Simulation summary

Formula; Symmetry; System; experiment; Method; V/N [Å³/atom]
Al10Co3PtRh; #6; +2.25% biaxial strain in the (001) plane; -; PET-OMAD-S (machine-learned potential); 16.0
hexagonal boron nitride; -; +1.5% uniaxial strain along [1-100]; unstrained BN (P63/mmc): volume = 9.04 Å³/atom (diffraction); GFN1-xTB (tight binding); 9.3
TiLuO3; P3m1; at 5 GPa; -; PET-OMat-S (machine-learned potential); 11.1
Al2In3As5; #160; -; -; r2SCAN meta-GGA; 26.1
GaScYN3; #44; -; -; r2SCAN meta-GGA; 12.0
Pb2Ni4K; #140; -; -; DFT (PBE); 19.0
Cr2MnTe4; #12; -; -; MACE-MPA-0 (machine-learned potential); 25.0
Al2In3As2Sb3; #44; -1.5% biaxial strain in the (001) plane; -; MACE-MPA-0 (machine-learned potential); 30.3
AlCuTi2; #123; +0.5% biaxial strain in the (001) plane; -; EAM (force field); 16.1
CuSeO4; Cmcm; -; -; DFT (PBE); 12.7
Al2Ga; #139; at 5 GPa; -; PET-OMAD-S (machine-learned potential); 15.5
InGaAl2O6; R3; +3% uniaxial strain along [11-20]; -; MACE-MPA-0 (machine-learned potential); 10.1
Ag5AsBr2; R-3m; -; -; PET-OMAD-S (machine-learned potential); 22.0
Ga3In5Se6S2; #156; +1.6% uniaxial strain along [0001]; -; PET-MAD-S 1.6+D3(BJ) (machine-learned potential); 27.1
ZrCuPb; P63/mmc; +2.4% biaxial strain in the (0001) plane; -; DFT (PBE); 20.3
In8P7As; #146; -; -; DFT (PBEsol); 23.2